{"compound": "reedmergnerite (BNaO₈Si₃)", "method": "GGA-PBEsol", "average volume per atom [Å³ per atom]": 11.5, "lab value": "volume 11.30 Å³/atom (diffraction)"}
{"compound": "scheelite-type F₄SrZn", "method": "r²SCAN", "r2SCAN high-frequency relative permittivity": 2.23}
{"compound": "CuAu-ordered copper aluminum selenide", "space_group": "P4̄m2", "method": "HSE06+D3", "net magnetization [Bohr magnetons per atom]": 0.00}
{"compound": "TiN: the TiN(001) surface with 2 Cl and 1 H added, and 1 Ti removed, structure 66dab0", "method": "Our DFT code (PBEsol)", "energy relative to the starting structure [eV]": -2.11}
{"compound": "orthorhombic F₃ITh", "space_group": "Pnma", "method": "HSE06", "calculated band gap [eV]": 3.92}
{"compound": "LaPtGeSi2", "space_group": "P4/nmm", "method": "r²SCAN", "net magnetization [Bohr magnetons per atom]": 0.00}
{"compound": "tetragonal GaLaRu", "space_group": "P4/nmm", "method": "r²SCAN", "average volume per atom [Å³ per atom]": 22.9}
{"compound": "hexagonal AlNiZr", "space_group": "P6̄2m", "method": "r²SCAN", "mass per unit volume [g/cc]": 6.18, "E_compound − E_competing phases [meV atom⁻¹]": -60, "energy of cohesion [eV per atom]": 5.32, "density of states at the Fermi energy [per eV per atom]": 0.34}
{"compound": "Pd/Cu/Ru(0001) surface strained by −0.2% and held at 190 °C", "method": "RPBE", "εd − EF [eV]": -1.96, "minimum site-exchange energy with the second layer [eV]": -0.08}
{"compound": "tetragonal Cl₅CsPb₂", "system": "S substitutional on Cl", "method": "the study of a defect (r2SCAN+rVV10, against HSE06's band edges)", "defect formation energy for a midgap Fermi level, minimized over the allowed atomic chemical potentials [eV]": 0.23}
{"compound": "orthorhombic Na₄O₇V₂", "space_group": "P2₁2₁2₁", "method": "HSE06", "calculated smallest direct band-gap energy Eg,dir [eV]": 5.38}
{"compound": "orthorhombic AgBa", "space_group": "Pnma", "method": "r²SCAN", "net magnetization [Bohr magnetons per atom]": 0.00}
{"compound": "+1%-strained Al₃₂Ga₁₄B₂N₄₈ containing Sn as an impurity", "method": "HSE (32% exact exchange)", "energy above the composition-weighted average of the unstrained binaries [meV per cation]": 78}
{"compound": "Cd displaced from its lattice site in GaP at +2% strain", "method": "VASP (LDA)", "displacement energy Ed [eV]": 8.52, "Frenkel energy [eV]": 4.46, "barrier to recombination [eV]": 0.216, "ΔV_rel of the defect pair [Å3]": -2.10}
{"compound": "cubic AcInTe₂", "space_group": "Fm3̄m", "system": "(111) surface, another termination", "method": "r2SCAN+rVV10", "surface formation energy [J m-2]": 0.51}
{"compound": "GaSb grown at 425 °C (anion share 0.7) with Zn at a doping level of 10^18.16 cm⁻³", "method": "VASP (PBEsol)", "remark": "in holes, at the solubility limit", "base-10 logarithm of the doping limit per cm³": 20.56}
{"compound": "tetragonal PSeZr", "space_group": "P4/nmm", "method": "r2SCAN+rVV10", "compression modulus [GPa]": 55}
{"compound": "layered α-lithium aluminium oxide", "method": "HSE06", "calculated smallest direct band-gap energy Eg,dir [eV]": 8.56}
{"compound": "rhombohedral B₆CsO₁₂Ta", "space_group": "R3̄", "system": "(101̄4) surface", "method": "r2SCAN+rVV10", "surface formation energy [J m-2]": 0.44}
{"compound": "Ca2PtGe", "space_group": "Amm2", "method": "r²SCAN", "formation energy from the elements [eV per atom]": -0.86}
{"compound": "PaIr3", "space_group": "Pm-3m", "method": "GGA-PBE", "average volume per atom [Å³ per atom]": 17.0, "lab value": "volume 16.57 Å³/atom (diffraction)"}
{"compound": "monoclinic CdS₇W₂", "space_group": "C2", "method": "r2SCAN+rVV10", "average volume per atom [Å³ per atom]": 28.8}
{"compound": "Sc3BBi", "space_group": "Pm-3m", "method": "r2SCAN+rVV10", "average volume per atom [Å³ per atom]": 20.2}
{"compound": "monoclinic CdO₄Sb₂", "space_group": "P2/m", "method": "r2SCAN+D4", "formation energy from the elements [eV per atom]": -1.41}
{"compound": "rhombohedral F₃LiPb", "space_group": "R3m", "method": "HSE06", "calculated band gap [eV]": 5.66}
{"compound": "monoclinic Cu₅S₇Sn₂", "space_group": "C2", "method": "PET-MAD corrected by r2SCAN, by classical dynamics", "remark": "an upper limit", "log Dtr (or upper bound) for Cu in the ideal lattice at T = 600 K [log₁₀ of cm²/s]": -8.47}
{"compound": "ZnBe2S3", "space_group": "Imm2", "method": "r²SCAN", "formation energy from the elements [eV per atom]": -1.12}
{"compound": "ZnAl2Rh2O7", "space_group": "R3m", "method": "r²SCAN", "average volume per atom [Å³ per atom]": 10.1}
{"compound": "hexagonal scandium oxysulphide (Sc₂O₂S)", "space_group": "P6₃/mmc", "method": "HSE06", "calculated band gap [eV]": 3.20}
{"compound": "hexagonal Al₃C₃NY₂", "space_group": "P6̄m2", "method": "r²SCAN", "net magnetization [Bohr magnetons per atom]": 0.00}
{"compound": "(111) diamond surface with 2/3 ML F and 1/3 ML H coverage at a strain of −1%", "method": "Our DFT code (LDA)", "energy of grafting [eV per site]": 0.631, "ionisation potential Ip [eV]": 6.68, "vacuum level relative to the conduction band minimum [eV]": 2.54}
{"compound": "half-Heusler ZrPdGe", "space_group": "F-43m", "method": "r²SCAN", "net magnetization [Bohr magnetons per atom]": 0.00}